HSE06@PBE predicts that Ge3N8Si2Zr (Pm, No. 6) has a calculated band gap of 3.48 eV.
PBE+D2 gives AlN (Fm-3m) (+1.6% biaxial strain in the (111) plane) a volume of 8.5 Å³ per atom. In experiments on unstrained AlN (P63mc), the volume is 10.43 Å³/atom (diffraction).
PBEsol predicts that SrMgFeH6 (F-43m) (remark: doubtful) has a lowest optical phonon at the zone centre (negative if imaginary) of 142.9 cm⁻¹.
PET-MAD-S 1.6 (machine-learned potential) predicts that AlN6Sc4Y (Pm, No. 6) (+1.2% shear strain between [001] and [010]) has an energy relative to the unstrained cell of 0.675 meV/atom and a shear stress of 1.626 GPa.
PBE gives CaMgO6Ti2 (I-42m, No. 121) (remark: doubtful) a mean electron effective mass of 1.16 electron masses.
PBE predicts that BiLi2NbO6 (R3, No. 146) has a lowest optical phonon at the zone centre (negative if imaginary) of 143.9 cm⁻¹.
RPBE predicts that RuNiPt2 (P4/mmm) has a formation energy of 0.11 eV per atom.
HSE06 predicts that Cd3O8SnZn4 (Cm, No. 8) has a calculated smallest direct gap of 2.060 eV.
PBEsol gives FeCo3 (Cmmm) (+1.5% uniaxial strain along [001]) a net magnetic moment of 1.82 μB per atom.
PBE+D3 predicts that As2Ga4PSb (P-42m, No. 111) has a formation energy of -0.31 eV per atom.
vdW-DF-cx gives GeSeSnTe (R3m, No. 160) (+1% uniaxial strain along [0001]) a calculated band gap of 0.29 eV.
vdW-DF-cx predicts that CoFeO6Pb2 (Fm-3m, No. 225) (at 4 GPa) has a calculated band gap of 0.00 eV.
PBE gives FeCo5 (P-3m1) a formation energy of 0.03 eV per atom.
PBE gives a nanosheet of Fe2PSbSe6 a net magnetic moment of 0.20 μB per atom.
PET-OMAD-S (machine-learned potential) gives Lu2ScZn9 (P-3m1) a shear modulus (Hill average) of 33.68 GPa, a Young's modulus (Hill average) of 88.21 GPa, an elastic constant C11 of 142.0 GPa, an elastic constant C12 of 47.18 GPa, an elastic constant C13 of 45.29 GPa and an elastic constant C33 of 135.6 GPa.
MACE-MPA-0 (machine-learned potential) gives a nanosheet of molybdenum ditelluride (+2.4% uniaxial strain along a shortest lattice vector) (remark: without LO-TO splitting) a highest zone-center phonon frequency of 266 cm⁻¹.
PBEsol gives ordered InSb0.25As0.75 (P-43m, No. 215) (+1% biaxial strain in the (001) plane) (remark: without LO-TO splitting) a highest zone-center phonon frequency of 202 cm⁻¹.
SevenNet-l3i5 (machine-learned potential) predicts that ordered Mg0.75Zn0.25O (R-3m, No. 166) has a formation energy of -2.35 eV per atom.
PBE predicts that a sheet of SnS2 has a mean in-plane Young's modulus of the sheet of 65.11 N/m.
GFN1-xTB (tight binding) gives ordered CuI0.25Cl0.75 (P-43m, No. 215) (-3% biaxial strain in the (111) plane, other dimensions held) a lowest optical phonon at the zone centre (negative if imaginary) of 50.04 cm⁻¹.
AM05 gives NbO6Sr2Ti (I4/m, No. 87) (-3% biaxial strain in the (001) plane) a volume of 12.0 Å³ per atom.
B3PW91 predicts that ScN (P63mc) (on the lattice of InN) has a calculated band gap of 4.45 eV. Experimentally, unstrained ScN (Fm-3m) has a band gap of 0.9 eV.
r2SCAN gives rock-salt sodium chloride a calculated band gap of 5.97 eV. In the lab, it shows a band gap of 8.5 eV (NaCl type).
PBEsol gives spinel cadmium indate (-0.75% biaxial strain in the (001) plane) a volume of 13.7 Å³ per atom. Experiment gives unstrained CdIn2O4 (Fd-3m) a volume of 13.75 Å³/atom (diffraction).
PET-OMAD-S (machine-learned potential) predicts that Sn2Pb3Ge5 (R3m) has a shear modulus (Hill average) of 16.70 GPa, a Young's modulus (Hill average) of 44.43 GPa, an elastic constant C11 of 69.98 GPa, an elastic constant C12 of 32.92 GPa, an elastic constant C13 of 28.04 GPa and an elastic constant C33 of 74.30 GPa.
PBE predicts that Ba2O6RuTi (Fm-3m, No. 225) (+4.5% shear strain between [110] and [001]) has a mean distance to the nearest neighbour of 2.163 Å, a shortest distance from Ba to its first shell of neighbours of 2.799 Å and a longest distance from Ba to its first shell of neighbours of 2.891 Å.
HSE06@PBE gives WMoO6 (Cmm2) (+3% uniaxial strain along [001]) a calculated band gap of 2.47 eV.
MACE-MPA-0 (machine-learned potential) predicts that CdMg2Sb2 (P-3m1, No. 164) has a lowest optical phonon at the zone centre (negative if imaginary) of 50.65 cm⁻¹.
PBEsol predicts that Mn3Ni2Si (Fd-3m, No. 227) (+1% biaxial strain in the (001) plane) has a net magnetic moment of 1.80 μB per atom.
mBJ predicts that C2CaHgO6 (R-3, No. 148) has a hole mass (harmonic mean over directions) of 2.190 m_e.
PW91 gives double perovskite AgCs2F6In (Fm-3m, No. 225) a volume of 19.5 Å³ per atom.
PET-OMat-S+D3(BJ) (machine-learned potential) predicts that NiClI (R3m) has a volume of 23.2 Å³ per atom.